Calculated properties

## KNa2AuO (P4/mmm)
DFT-PBEsol results
remark: doubtful: the cell and its end members may not have kept one structure
mixing enthalpy with respect to Pm$\bar{3}$m K$_3$AuO and Pm$\bar{3}$m Na$_3$AuO: 21.64 meV per atom

## SnKAs (P6$_3$mc, No. 186)
DFT-PBEsol results
heat of formation: -0.4 eV/atom

## ScPO4 (I-4), Pb substituting for Sc, 1 in 4
DFT-PBE results
average nearest-neighbor distance at the 4-coordinate dopant site: 2.266 Å
lattice volume change on a per-atom basis: -6.276 %

## BiTeCl (P6$_3$mc, No. 186), neutral Bi$_\text{Te}$ defect, biaxially strained by -1% in the (0001) plane (ordered-cell indices), supercell of 24 atoms
DFT-HSE06 results
calculated maximum bandgap in the neighbourhood of the Fermi energy: 1.508 eV
calculated gap between the highest occupied and lowest unoccupied levels: 0.000 eV
observed: BiTeCl (P63mc): band gap 0.77 eV (an absorption edge that doping may raise slightly, at 5 K, by infrared transmission, on thin flakes)

## WMoO6 (P4cc), neutral O vacancy (next to 1 W), 32-atom cell, from the pure elements
DFT-PBEsol results
remark: doubtful: the cell's symmetry or starting geometry may have kept it from a lower structure
defect formation enthalpy ΔH$_f$: 2.8 eV

## GaAl$_3$La$_4$O$_{12}$ (R$\bar{3}$, No. 148)
PBE+D3(BJ) results
remark: doubtful
hole effective mass (harmonic mean over directions): 1.661 m0

## NbTaO$_5$(010) slab (P2$_1$/m, No. 11), d$_{slab}$ = 5.7 Å
MACE-MPA-0+D3(BJ) (machine-learned potential) results
surface formation energy: 0.8 J m-2

## CuLiS (P4$_2$/mmc, No. 131)
DFT-PBEsol results
unit-cell edge length a: 3.940 Å
unit-cell edge length c: 5.372 Å
volumetric mass density: 4.083 g/cm³
average nearest-neighbour interatomic distance: 2.384 Å
shortest interatomic distance: 2.384 Å

## CoFe$_3$B$_2$(110) slab (Fmm2, No. 42), d$_{slab}$ = 5.3 Å
DFT (LDA) results
DOS within ~0.2 eV of E$_F$: 0.874 states/eV per atom
spin polarization near the Fermi level: -37.74 %
largest single-site spin moment (m$_{max}$): 2.304 μB

## CrCTe (Pmn21), (100) surface, 6.8 Å film
AM05 results
remark: doubtful: it includes the strain energy of another functional's geometry
surface formation energy: 0.6 J m-2

## B2 NiAl(110) slab, d$_{slab}$ = 22.5 Å
DFT-PBE results
average nearest-neighbour interatomic distance: 2.486 Å
film thickness (nucleus to nucleus): 20.62 Å
shortest interatomic distance: 2.418 Å

## ZnCdO$_2$ (Pmm2, No. 25), neutral O$_\text{i}$ defect, 32-atom supercell, +1% in-plane biaxial strain, (100)-oriented in the ordered crystal's frame, pure-element reservoirs
DFT-PBEsol results
remark: doubtful: it includes the strain energy of another functional's geometry
defect formation enthalpy ΔH$_f$: 0.8 eV

## Mo4S3Te5 (Pm), As substituting for S (site 1 of 3), 1 in 6
DFT (LDA) results
calculated maximum bandgap in the neighbourhood of the Fermi energy: 0.434 eV
calculated gap between the highest occupied and lowest unoccupied levels: 0.000 eV

## Nb$_2$Ti$_3$CN$_4$ (Cm, No. 8), neutral V$_\text{Nb}$ defect (next to 2 C and 4 N), 30 atoms per supercell
WC results
DOS within ~0.4 eV of E$_F$: 0.325 states/eV per atom

## LuYCl$_6$ (C2, No. 5)
DFT-r2SCAN results
remark: doubtful
CBM effective mass: 1.20 m0

## YCo2Ge2 (I4/mmm), (100) surface, 5.9 Å film
DFT-PBEsol results
surface formation energy: 2.1 J m-2

## Cd4Hg4TeS3Se4 (R3m)
DFT-PBEsol results
volumetric mass density: 6.652 g/cm³
average nearest-neighbour interatomic distance: 2.594 Å
unit-cell edge length a: 8.595 Å
unit-cell edge length c: 20.98 Å
average nearest-neighbor distance around S (CN = 4): 2.563 Å
average nearest-neighbor distance around Te (CN = 4): 2.761 Å

## Al$_2$NP(11$\bar{2}$0) slab (R3m, No. 160), d$_{slab}$ = 5.2 Å
DFT-PBEsol results
conduction band minimum below the vacuum level: 4.4 eV

## TiHfSi$_2$(010) slab (Pmc2$_1$, No. 26), d$_{slab}$ = 15.4 Å
DFT-PBE results
work function: 3.9 eV

## trigonal Te, neutral V$_\text{Te}$ defect, biaxially strained by +1% in the (0001) plane, cell of 27 atoms
r2SCAN+rVV10 results
remark: doubtful
total magnetic moment per cell: 0.243 μB
largest single-site spin moment (m$_{max}$): 0.047 μB

## AlNi$_2$Y$_2$(100) slab (Immm, No. 71), d$_{slab}$ = 4.1 Å
DFT-PBEsol results
average nearest-neighbour interatomic distance: 2.484 Å
film thickness (nucleus to nucleus): 2.498 Å
shortest interatomic distance: 2.285 Å

## Si$_2$GeSn (R3m, No. 160), As$_\text{Sn}$ defect, 1-in-7 replacement
DFT-PBE results
remark: doubtful
DOS within ~0.4 eV of E$_F$: 0.171 states/eV per atom

## GaSc$_3$O$_6$ (R$\bar{3}$, No. 148)
DFT-PBEsol results
mixing enthalpy with respect to R$\bar{3}$ Sc$_2$O$_3$ and R$\bar{3}$ Ga$_2$O$_3$: 20.65 meV per atom

## ZnHgTe$_2$(11$\bar{2}$0) slab (R3m, No. 160), d$_{slab}$ = 8.9 Å
RPBE results
E$_{vac}$ − E$_{VBM}$: 5.1 eV

## Ga$_2$S$_2$Se(010) slab (Cc, No. 9), d$_{slab}$ = 6.6 Å
rev-vdW-DF2 results
E$_{vac}$ − E$_{VBM}$: 5.9 eV

## Pb3Sn2S2Se3 (R-3m), (11-20) surface, 8.6 Å film
DFT-PBE results
average nearest-neighbour interatomic distance: 2.763 Å
film thickness (nucleus to nucleus): 6.623 Å
shortest interatomic distance: 2.648 Å

## WTaGe$_2$Si$_2$(010) slab (Amm2, No. 38), d$_{slab}$ = 4.6 Å
DFT-PBEsol results
average nearest-neighbour interatomic distance: 2.536 Å
film thickness (nucleus to nucleus): 3.073 Å
shortest interatomic distance: 2.476 Å

## AlGa$_2$P$_2$As(11$\bar{2}$0) slab (P3m1, No. 156), d$_{slab}$ = 5.9 Å
RPBE results
conduction band minimum below the vacuum level: 4.8 eV

## Al$_6$InP$_7$ (Cm, No. 8), neutral V$_\text{P}$ defect (site 5 of 7), 42-atom cell, chemical potentials of the pure elements
MACE-MPA-0 (machine-learned potential) results
defect formation enthalpy ΔH$_f$: 3.6 eV

## Au, Co$_\text{Au}$ defect, 6.25% Co substitution
DFT-PBEsol results
DOS within ~0.4 eV of E$_F$: 0.493 states/eV per atom
spin polarization near the Fermi level: -40.65 %
total magnetic moment per cell: 1.827 μB
largest single-site spin moment (m$_{max}$): 1.807 μB

## GaIn$_2$PAs$_2$ (P3m1, No. 156), Pb$_\text{In}$ defect (next to 3 As and 1 P), 1-in-8 replacement
PET-OMat-S (machine-learned potential) results
energy of substitution: 1.0 eV

## C54 TiSi2 (Fddd), neutral Ti vacancy, 36-atom cell, Ti-rich
DFT-PBEsol results
defect formation enthalpy ΔH$_f$: 4.1 eV